First-principles data

We ran r2SCAN on La substituting for Ta (6-fold site) in Ta4AlC3 (P63/mmc) (4.17% La) and found that its unit cell dimension a is 3.146 Å, its c is 24.39 Å, its doped-site bond distance d_avg, averaged over the 6 nearest neighbours is 2.428 Å and its ΔV_atom/V_atom is 2.364 %. When Au1 Pd1 Pt4 (P4/mmm) is calculated with r2SCAN, the unit cell dimension a is 2.800 Å, the c is 11.94 Å, the density ρ is 19.23 g/cm3, the mean NN distance is 2.775 Å and the minimum interatomic distance is 2.762 Å. When Ga1 N1 Zr2 (R3m) is calculated with r2SCAN, the unit cell dimension a is 3.251 Å and the c is 21.17 Å. We ran HSE06 on a sheet of WMoS4 and found that its unit cell dimension a is 5.462 Å, its cell length b is 6.306 Å and its separation of the outermost nuclei along the surface normal is 3.101 Å. We ran r2SCAN on Sn_{In} (next to 4 As) in ordered InAs0.75Sb0.25 (Pmm2) (1 in 16) (remark: doubtful: the k-mesh, or the interpolation on it, may be too coarse) and found that its unit cell dimension a is 4.427 Å, its cell length b is 8.818 Å, its c is 6.225 Å and its doped-site bond distance d_avg, averaged over the 4 nearest neighbours is 2.677 Å. We ran r2SCAN on VB (Pnma) and found that its unit cell dimension a is 5.648 Å, its cell length b is 2.966 Å, its c is 4.295 Å, its density ρ is 5.700 g/cm3, its mean NN distance is 2.006 Å and its average distance between V and its 7 nearest neighbours is 2.246 Å. In experiments on VB (CrB type, Cmcm), the density is 5.44 g/cm³ (pycnometry). When Ag1 Bi3 Br2 O4 (Amm2) is calculated with PBEsol, the unit cell dimension a is 5.520 Å, the cell length b is 5.536 Å, the c is 12.35 Å, the density ρ is 8.440 g/cm3, the mean NN distance is 2.452 Å and the minimum interatomic distance is 2.231 Å. When Nb_{Ti} in Fe1 Ti2 V3 (R-3m) (12.5% Nb) is calculated with r2SCAN, the unit cell dimension a is 5.020 Å, the c is 11.60 Å, the doped-site bond distance d_avg, averaged over the 16 nearest neighbours is 2.928 Å and the ΔV_atom/V_atom is 0.343 %. When I4 Na2 Sn1 (Cmmm) is calculated with PBEsol, the unit cell dimension a is 9.042 Å, the cell length b is 12.81 Å, the c is 4.495 Å, the density ρ is 4.287 g/cm3, the mean NN distance is 3.174 Å and the average distance between I and its 4 nearest neighbours is 3.185 Å. We ran HSE06 on S_{Cl} in Au1 Cl1 Rb2 (R-3m) (1 in 7) and found that its unit cell dimension a is 4.881 Å, its c is 23.96 Å, its doped-site bond distance d_avg, averaged over the 6 nearest neighbours is 3.437 Å and its ΔV_atom/V_atom is 0.718 %. We ran rVV10 on Mo_{Zr} in 1T-zirconium(IV) telluride (P-3m1) (1 in 9) and found that its unit cell dimension a is 3.982 Å, its c is 6.748 Å, its doped-site bond distance d_avg, averaged over the 6 nearest neighbours is 2.863 Å and its ΔV_atom/V_atom is -1.557 %. We ran r2SCAN on Al2 Co5 Ir1 (Amm2) and found that its unit cell dimension a is 4.214 Å, its cell length b is 4.994 Å and its c is 9.068 Å. We ran r2SCAN on Si_{Ge} (9-fold site) in Ge4 La1 Rh6 (P-6m2) (8.33% Si) and found that its unit cell dimension a is 7.165 Å, its c is 3.872 Å, its doped-site bond distance d_avg, averaged over the 9 nearest neighbours is 2.477 Å and its ΔV_atom/V_atom is -0.589 %. We ran r2SCAN+D3(BJ) on P substituting for S (site 1 of 3) in Sn2S3Se (P3m1) (1 in 12) and found that its unit cell dimension a is 3.732 Å, its c is 11.64 Å, its doped-site bond distance d_avg, averaged over the 3 nearest neighbours is 2.569 Å and its ΔV_atom/V_atom is -1.876 %. When a substitutional vanadium impurity at the Ta site (3-fold site) in Al1 C2 Ta3 (P63/mmc) (1 in 24) is calculated with r2SCAN, the unit cell dimension a is 3.082 Å, the c is 19.15 Å, the doped-site bond distance d_avg, averaged over the 3 nearest neighbours is 2.099 Å and the ΔV_atom/V_atom is -0.606 %. We ran HSE06 on ordered Mg0.625Zn0.375O (R-3m) and found that its unit cell dimension a is 2.990 Å and its c is 58.64 Å. When As1 Ba2 (Fm-3m) is calculated with r2SCAN, the unit cell dimension a is 7.849 Å, the density ρ is 4.803 g/cm3, the mean NN distance is 3.399 Å and the minimum interatomic distance is 3.399 Å. When Si_{Sb} in Pd3 Sb4 U3 (I-43d) (1 in 16) is calculated with PBEsol, the unit cell dimension a is 9.554 Å, the doped-site bond distance d_avg, averaged over the 3 nearest neighbours is 2.529 Å and the ΔV_atom/V_atom is -1.044 %. When Au1 Rb1 Se1 (Cmcm) is calculated with HSE06, the unit cell dimension a is 6.912 Å, the cell length b is 8.424 Å and the c is 7.117 Å. In the lab, it shows a = 6.782, b = 8.332, c = 6.744 Å (diffraction, on the paper's own axes). We ran r2SCAN on Ca1 La3 Pt8 (R3m) and found that its unit cell dimension a is 5.500 Å and its c is 26.98 Å. We ran r2SCAN on manganese replacing yttrium in Y2C3N6 (No. 12) (25% Mn) and found that its unit cell dimension a is 14.49 Å, its cell length b is 3.668 Å, its c is 5.210 Å, its doped-site bond distance d_avg, averaged over the 7 nearest neighbours is 2.289 Å and its ΔV_atom/V_atom is -3.013 %. We ran r2SCAN on Ru1 Ta3 W2 (P4/mmm) and found that its unit cell dimension a is 3.199 Å, its c is 9.650 Å, its density ρ is 17.01 g/cm3, its mean NN distance is 2.771 Å and its minimum interatomic distance is 2.766 Å. We ran r2SCAN on W_{Zr} (15-fold site) in Al1 N1 Zr3 (Cmcm) (1 in 18) and found that its unit cell dimension a is 3.348 Å, its cell length b is 11.44 Å, its c is 8.962 Å, its doped-site bond distance d_avg, averaged over the 2 nearest neighbours is 2.192 Å and its ΔV_atom/V_atom is -1.904 %. When Sn1 Te5 (P2/m) is calculated with r2SCAN, the unit cell dimension a is 5.715 Å, the cell length b is 4.279 Å, the c is 8.149 Å, the density ρ is 6.326 g/cm3, the mean NN distance is 2.960 Å and the cell angle beta (conventional cell) is 94.63 deg. We ran r2SCAN+D3(BJ) on Ga substituting for Sn in TaSnS3Se (P3m1) (1 in 4) and found that its unit cell dimension a is 3.526 Å, its c is 11.67 Å, its doped-site bond distance d_avg, averaged over the 6 nearest neighbours is 2.455 Å and its ΔV_atom/V_atom is -3.819 %. We ran r2SCAN on Rh3Ga4 (R-3m) and found that its unit cell dimension a is 4.204 Å and its c is 20.30 Å. We ran PBEsol on Ga_{Al} (next to 9 Al and 3 Cr) in Al5 Cr1 (C2/c) (1 in 30) and found that its unit cell dimension a is 8.380 Å, its cell length b is 4.837 Å, its c is 9.004 Å, its doped-site bond distance d_avg, averaged over the 12 nearest neighbours is 2.746 Å and its ΔV_atom/V_atom is 0.042 %. We ran r2SCAN on Al substituting for In (10-fold site) in Ba4SrIn6 (P-6m2) (1 in 18) and found that its unit cell dimension a is 6.331 Å, its c is 11.37 Å, its doped-site bond distance d_avg, averaged over the 10 nearest neighbours is 3.449 Å and its ΔV_atom/V_atom is -0.613 %. We ran r2SCAN+D3(BJ) on Ni3 Rh1 Se8 (P-3m1) and found that its unit cell dimension a is 7.163 Å and its c is 4.953 Å. We ran r2SCAN on HfPdCu (P4/nmm) and found that its unit cell dimension a is 3.389 Å and its c is 8.346 Å. We ran r2SCAN on Bi1 Br6 K1 Na2 (R3) and found that its unit cell dimension a is 7.566 Å and its c is 20.50 Å. We ran r2SCAN on N_{O} (next to 1 Ni and 3 Sc) in Ca1 Ni1 O8 Sc4 (R3m) (1 in 16) and found that its unit cell dimension a is 6.341 Å, its c is 15.05 Å, its doped-site bond distance d_avg, averaged over the 4 nearest neighbours is 2.109 Å and its ΔV_atom/V_atom is -0.282 %.